First-principles data

Task: estimate the r2SCAN0 result for palladium selenite (PdSeO3) [P2_1/m].
Answer: calculated lowest direct bandgap 4.271 eV

Task: estimate the DFT-HSE06 result for ZnWNb2 [P4/mmm].
Answer: electronic density of states near the Fermi level (within about 0.2 eV) 0.266 states/eV per atom, average Fermi velocity 4.632 10⁵ m/s, arithmetic mean of the Voigt and Reuss shear moduli 85.13 GPa, E_Hill 222.4 GPa, C11 330.0 GPa and C12 148.7 GPa

Task: estimate the DFT-HSE06 result for SnMgAg2Cl6 [R3].
Answer: volume per atom 25.1 Å³ per atom

Task: estimate the vdW-DF result for half-Heusler RhTiSb.
Answer: hole eff. mass (directional harmonic avg.) 0.698 m_e, arithmetic mean of the Voigt and Reuss shear moduli 47.37 GPa, E_Hill 126.4 GPa, C11 184.6 GPa and C12 97.73 GPa

Q: What does DFT-PBEsol give for ordered VGe0.25Sn0.75 [Amm2] (remark: without LO-TO splitting)?
A: The highest-frequency Γ mode without LO–TO splitting is 297 cm-1.

Task: estimate the PET-OMat-S (machine-learned potential) result for Sn3Pb3S4Se2 [P3m1] (-1% uniaxial deformation along [0001]).
Answer: volume per atom 26.9 Å³ per atom

Task: estimate the DFT-r2SCAN result for TiMgCu2S2Se2 [Fmm2].
Answer: calculated band gap 0.90 eV

Task: estimate the DFT-HSE06 result for In2BP2Sb [P3m1] (remark: doubtful).
Answer: electronic density of states near the Fermi level (within about 0.2 eV) 0.130 states/eV per atom

Q: What does DSH give for Cs2SeCl4Br2 [I4/mmm] (+3% (001) biaxial strain)?
A: The calculated lowest direct bandgap is 4.267 eV.

Q: What does MACE-MPA-0 (machine-learned potential) give for WNbTiN3 [P-6]?
A: The C44 is 112.3 GPa, the isotropic Poisson ratio (VRH) is 0.320, the longitudinal sound velocity v_l (polycrystalline) is 7.432 km s⁻¹, the polycrystalline transverse sound velocity is 3.827 km s⁻¹ and the Θ_D (elastic) is 589.9 K.

Q: What does HSEsol give for CuAlSn2O6 [R3] (remark: doubtful)?
A: The calculated band gap is 1.14 eV.

Task: estimate the HSE03 result for Zn2AgNi2Ca [P-3m1].
Answer: lowest optical phonon frequency at Γ (imaginary shown as negative) 85.77 cm-1

Q: What does DFT-PBEsol give for In3Ru2Sc3 [P-62m]?
A: The lowest optical phonon frequency at Γ (imaginary shown as negative) is 75.83 cm-1, the ab-plane electron-phonon resistivity at 300 K is 40.00 μΩ cm, the c-axis electron-phonon resistivity at 300 K is 40.17 μΩ cm, the λ is 0.682 and the electronic mean free path at T = 300 K is 4.407 nm.

Task: estimate the HSE03 result for Ruddlesden–Popper Ta2SrK2O7.
Answer: calculated band gap 3.26 eV
Experimentally, it has an optical gap of 3.8 eV (roughly, at an unstated temperature, by diffuse reflectance, on a powder).

Task: estimate the r2SCAN0 result for ordered Mg0.5Cd0.5Se0.75S0.25 [Pmm2] (remark: doubtful: it includes the strain energy of another functional's geometry).
Answer: mixing energy relative to MgCdS2 and MgCdSe2 in the Pmmn structure 5.947 meV per atom

Q: What does DFT-PBEsol give for Ga2Hf [P6/mmm]?
A: The volume per atom is 16.9 Å³ per atom.
As measured, Ga2Hf (I41/amd) has a volume of 17.36 Å³/atom (diffraction).

Q: What does DFT-HSE06 give for Lu2Cu2S2TeSe [Cm]?
A: The average distance from the Lu site to its 9 nearest neighbors is 2.971 Å.

Q: What does DFT-r2SCAN give for NbWGe2 [P-6m2]?
A: The volume per atom is 16.5 Å³ per atom.

Task: estimate the DFT-HSE06 result for ordered LiGaS1.5Se0.5 [C2] (shear strain of +4.5% between the [001] and [010] directions).
Answer: calculated band gap 3.90 eV

Q: What does DFT-PBEsol give for Pt3Ba [R-3m]?
A: The formation energy is -0.57 eV per atom.

Q: What does PET-MAD-S 1.6 (machine-learned potential) give for MgRbH2F [P4/mmm]?
A: The lowest optical phonon frequency at Γ (imaginary shown as negative) is 165.8 cm-1.

Q: What does DFT (LDA) give for AlGa2BSb4 [P-42m] (remark: doubtful: the gap is so narrow that the bands may be crossed or inverted)?
A: The calculated band gap is 0.10 eV.

Task: estimate the M06 result for Al2Mg2S3Te2 [P-3m1].
Answer: calculated lowest direct bandgap 4.356 eV

Task: estimate the DFT-r2SCAN result for ordered Cd0.25Hg0.75S0.25Te0.75 [Amm2].
Answer: volume per atom 32.9 Å³ per atom

Task: estimate the HSEsol result for Pd2TaP2 [P-3m1] (lattice parameters set to ZrPd2P2 values).
Answer: electronic density of states near the Fermi level (within about 0.2 eV) 0.360 states/eV per atom

Task: estimate the DFT-PBEsol result for α-vanadium(V) oxide [Pmmn] (-1.5% (100) biaxial strain) (remark: without LO-TO splitting).
Answer: highest-frequency Γ mode without LO–TO splitting 1029 cm-1
In experiments on unstrained V2O5 (Pmmn), the highest zone-centre phonon is 992 cm⁻¹ (Raman spectroscopy).

Task: estimate the DFT-r2SCAN result for PdKCsC2 [P3m1] (lattice parameters set to RbKPdC2 values).
Answer: lowest optical phonon frequency at Γ (imaginary shown as negative) 39.91 cm-1

Q: What does DFT-PBEsol give for Cu2HgSnTe4 [I-42m]?
A: The formation energy is -0.12 eV per atom.

Task: estimate the PET-OMat-S (machine-learned potential) result for GaAsTe2 [R-3m].
Answer: K_0 46 GPa

Task: estimate the DFT-HSE06 result for AlB2P2As [I-4m2].
Answer: calculated lowest direct bandgap 1.484 eV

Task: estimate the DFT-HSE06 result for InAu [Pnma].
Answer: electronic density of states near the Fermi level (within about 0.2 eV) 0.241 states/eV per atom

Q: What does DFT (LDA) give for InRb2CsCl4 [P2/m] (remark: doubtful)?
A: The hole eff. mass (directional harmonic avg.) is 1.592 m_e.